Q: What does DFT (r2SCAN) give for a 2D form of WTe2?
A: The calculated band gap is 0.00 eV.

Task: estimate the DFT-PBEsol result for MoCoSi (Amm2) (+0.5% uniaxial strain parallel to [001]).
Answer: density of states within about 0.4 eV of the Fermi level 0.679 states/eV per atom, energy relative to the unstrained cell 0.338 meV/atom and uniaxial stress, positive in tension 1.873 GPa

Q: What does DFT (r2SCAN) give for ordered Sn0.5Si1.5GeC (Pm) (+0.8% isotropic strain within the (010) plane)?
A: The volume is 16.8 Å³ per atom.

Task: estimate the HSE06@PBE result for wurtzite CdS (P63mc).
Answer: calculated smallest direct gap 2.136 eV
Experimentally, it has a band gap of 2.5 eV.

Q: What does r2SCAN+D3(BJ) give for In2PI (P3m1) (at 4.5 GPa)?
A: The density of states within about 0.4 eV of the Fermi level is 0.203 states/eV per atom.

Q: What does DFT (r2SCAN) give for ordered In0.75Al0.125Ga0.125Se (Amm2)?
A: The hole mass (harmonic mean over directions) is 0.439 m_e.

Task: estimate the PET-MAD-S 1.6 (machine-learned potential) result for ordered CdS0.5Se0.5 (Cm).
Answer: energy relative to the Pm order 3.230 meV/atom

Task: estimate the DFT-PBEsol result for Sn2CO (R-3m).
Answer: density of states within about 0.2 eV of the Fermi level 0.386 states/eV per atom and mean Fermi velocity 6.163 10⁵ m/s

Task: estimate the DFT-PBE result for cubic Ag2O (applied [001]–[110] shear of +1.2%).
Answer: lowest optical phonon at the zone centre (negative if imaginary) 42.60 cm⁻¹

Q: What does DFT-PBEsol give for ScMnCo (Imma) (remark: not the ground state)?
A: The density of states within about 0.2 eV of the Fermi level is 0.934 states/eV per atom, the spin polarisation near the Fermi level is 7.22 % and the largest spin moment on one atom is 0.868 μB.

Task: estimate the DFT (LDA) result for AsAlNP (R3m).
Answer: bulk modulus 96 GPa

Task: estimate the MEAM (force field) result for CoFe (R-3m) (+1.5% axial strain along [0001] at fixed cross-section).
Answer: energy relative to the unstrained cell 10.48 meV/atom and uniaxial stress, positive in tension 12.54 GPa

Task: estimate the PET-OMat-S (machine-learned potential) result for SnGeTe2 (Pm).
Answer: volume 31.3 Å³ per atom

Q: What does MACE-MPA-0+D3(BJ) (machine-learned potential) give for ScGa2AlO6 (Cm)?
A: The volume is 10.3 Å³ per atom.

Task: estimate the DFT-PBEsol result for InGa2AlSb4 (R3m).
Answer: bulk modulus 49 GPa

Q: What does DFT-PBEsol give for orthorhombic-I HfO2 (Pbca) (+1.6% biaxial strain in (100), no Poisson relaxation)?
A: The mean in-plane stress, positive in tension is 7.432 GPa.

Q: What does DFT-PBE give for hcp Sc (P63/mmc)?
A: The density is 3.038 g/cm³, the mean distance to the nearest neighbour is 3.212 Å, the lattice constant a is 3.317 Å, the lattice constant c is 5.158 Å and the mean distance from the Sc site to its 12 nearest neighbours is 3.264 Å.
Experimentally, Sc (P63/mmc) has a density of 2.99 g/cm³ (hexagonal, 298 K) and a = 3.309, c = 5.256 Å (hcp).

Task: estimate the DFT (r2SCAN) result for AlNbCSi (R3m).
Answer: density of states within about 0.2 eV of the Fermi level 0.271 states/eV per atom and mean Fermi velocity 6.099 10⁵ m/s

Task: estimate the DFT (LDA) result for Hf3Co3Ge2Si (P-62m).
Answer: density of states at the Fermi level 0.808 states/eV per atom

Q: What does DFT-PBE give for ordered TaMoS2.5Se1.5 (Pm) (-1% isotropic strain within the (001) plane)?
A: The calculated band gap is 0.00 eV.

Q: What does PET-OMat-S (machine-learned potential) give for HfCrN2 (P-6m2)?
A: The energy of formation is -0.88 eV per atom.

Q: What does WC give for HfW (Pm-3m)?
A: The calculated band gap is 0.00 eV.

Task: estimate the DFT-PBE result for Ba2TiRuO6 (P4/mmm) (+1% isotropic strain within the (100) plane).
Answer: density of states within about 0.2 eV of the Fermi level 0.382 states/eV per atom, spin polarisation near the Fermi level 18.36 %, energy relative to the unstrained cell 1.941 meV/atom and mean in-plane stress, positive in tension 2.559 GPa

Q: What does revPBE give for Ta3CN2 (Amm2) (+1.5% biaxial strain in the (010) plane, other dimensions held) (remark: doubtful: the average over energy may be far from the value at the Fermi level itself, and can even change the other way)?
A: The density of states within about 0.2 eV of the Fermi level is 0.221 states/eV per atom.

Task: estimate the PET-OMAD-S+D3(BJ) (machine-learned potential) result for AlB3N4 (Pmm2) (at 1.5 GPa).
Answer: volume 9.2 Å³ per atom

Task: estimate the HSE06@PBE result for GeSi5C6 (P3m1) (keeping the SnSi5C6 lattice).
Answer: calculated band gap 2.66 eV

Q: What does DFT (r2SCAN) give for KYCuO3 (Imm2)?
A: The volume is 13.3 Å³ per atom.

Q: What does DFT-PBE give for wurtzite InN (P63mc) (remark: doubtful)?
A: The shear modulus (Hill average) is 51.57 GPa, the Young's modulus (Hill average) is 135.5 GPa, the elastic constant C11 is 197.3 GPa, the elastic constant C12 is 94.24 GPa, the elastic constant C13 is 75.81 GPa and the elastic constant C33 is 204.7 GPa.
In the lab, it shows a C12 of 104 GPa (wurtzite, 300 K). In the lab, InN (P63mc) shows a C11 of 225 GPa (film, grazing-incidence inelastic x-ray scattering), a C13 of 108 GPa (film, grazing-incidence inelastic x-ray scattering) and a C33 of 265 GPa (film, grazing-incidence inelastic x-ray scattering).

Task: estimate the MACE-MPA-0 (machine-learned potential) result for LiAgSe (P4/nmm).
Answer: volume 18.5 Å³ per atom

Q: What does HSEsol give for 14H-SiC (P3m1)?
A: The calculated band gap is 2.66 eV.
Measurements on SiC (4H, P63mc) find a band gap of 3.23 eV (indirect).

Task: estimate the DFT (r2SCAN) result for K4CrPtF12 (R-3m) (remark: doubtful: it includes the strain energy of another functional's geometry).
Answer: energy of formation -2.67 eV per atom

Task: estimate the DFT (LDA) result for Cd2AsPTe6 (Cm) (on the lattice of Cd2SbPTe6).
Answer: density of states within about 0.2 eV of the Fermi level 0.346 states/eV per atom